compound	symmetry	system	theory	result	lab value
In2GaAlSb4	P-4m2, tetragonal	-	LDA	lowest optical-branch frequency at the BZ center (negative for an imaginary mode) 38.90 cm⁻¹	-
TiO2	P42/nmc	-	PBEsol	lowest optical-branch frequency at the BZ center (negative for an imaginary mode) -102.0 cm⁻¹; average high-frequency dielectric constant 8.085; orientationally averaged refractive index in the long-wavelength limit 2.843; birefringence n∥ − n⊥ relative to the optic axis -0.447	TiO2 (phase not stated): refractive index 2.71 (average index); TiO2 (rutile, P42/mnm): electronic permittivity 7.3 (square of refractive index), size of the birefringence 0.287 (visible)
CSi7	P3m1	-	PBEsol	lowest optical-branch frequency at the BZ center (negative for an imaginary mode) 77.01 cm⁻¹	-
beta-cristobalite silicon dioxide	I-42d, tetragonal	+0.5% biaxial strain in the (001) plane	PBE	lowest optical-branch frequency at the BZ center (negative for an imaginary mode) 116.7 cm⁻¹; average high-frequency dielectric constant 2.190; orientationally averaged refractive index in the long-wavelength limit 1.480; birefringence n∥ − n⊥ relative to the optic axis 0.000	unstrained SiO2 (amorphous): electronic permittivity 2.15 (high-frequency dielectric constant); unstrained SiO2 (amorphous, fused silica): refractive index 1.55 (at 200 nm); unstrained SiO2 (quartz (amethyst), P3121): size of the birefringence 0.009 (single crystal)
Cd2SSe	P-6m2, hexagonal	-	PBEsol+D3	lowest optical-branch frequency at the BZ center (negative for an imaginary mode) 60.67 cm⁻¹	-
CsCl-type potassium iodide	-	+2.4% biaxial strain in the (110) plane	PBEsol	lowest optical-branch frequency at the BZ center (negative for an imaginary mode) 56.97 cm⁻¹; average high-frequency dielectric constant 3.342; orientationally averaged refractive index in the long-wavelength limit 1.828	unstrained KI (cubic, Fm-3m): refractive index 1.667 (at 589 nm); unstrained KI (phase not stated): electronic permittivity 2.62 (4 K)
Zr2Hf3N5	I4/mmm, tetragonal	-	PET-OMat-S (machine-learned potential)	lowest optical-branch frequency at the BZ center (negative for an imaginary mode) 86.34 cm⁻¹	-
Y2ScGaN4	P2/m, monoclinic	-	PBEsol	lowest optical-branch frequency at the BZ center (negative for an imaginary mode) -75.09 cm⁻¹	-
MoSSe	P-3m1, trigonal	-4.5% biaxial strain in the (0001) plane	LDA	lowest optical-branch frequency at the BZ center (negative for an imaginary mode) 33.81 cm⁻¹	-
KO3Br	R3m, rhombohedral	-	PBEsol	lowest optical-branch frequency at the BZ center (negative for an imaginary mode) 99.35 cm⁻¹; average high-frequency dielectric constant 3.055; orientationally averaged refractive index in the long-wavelength limit 1.748; birefringence n∥ − n⊥ relative to the optic axis -0.145	refractive index 1.678 (powder, at 589 nm, in the basal plane, grain immersion)
NaLiAl2Se4	C2221, orthorhombic	-	PBEsol	lowest optical-branch frequency at the BZ center (negative for an imaginary mode) 21.95 cm⁻¹	-
ZnInGaTe4	C2	-	PET-OMat-S (machine-learned potential)	lowest optical-branch frequency at the BZ center (negative for an imaginary mode) 54.25 cm⁻¹	-
beta-gallium(II) selenide	-	-0.8% biaxial strain in the (0001) plane	PBE+D3(BJ)	lowest optical-branch frequency at the BZ center (negative for an imaginary mode) 19.44 cm⁻¹	-
YGaAlN3	Cm	+3% uniaxial strain along [100], other dimensions held	PBE	lowest optical-branch frequency at the BZ center (negative for an imaginary mode) 133.1 cm⁻¹; average high-frequency dielectric constant 5.919; orientationally averaged refractive index in the long-wavelength limit 2.433	-
Ta4VN5	P-6m2, hexagonal	-	PET-OMat-S (machine-learned potential)	lowest optical-branch frequency at the BZ center (negative for an imaginary mode) 74.41 cm⁻¹	-
WZ aluminium arsenide	-	+3% biaxial strain in the (0001) plane	PBE	lowest optical-branch frequency at the BZ center (negative for an imaginary mode) 71.46 cm⁻¹	-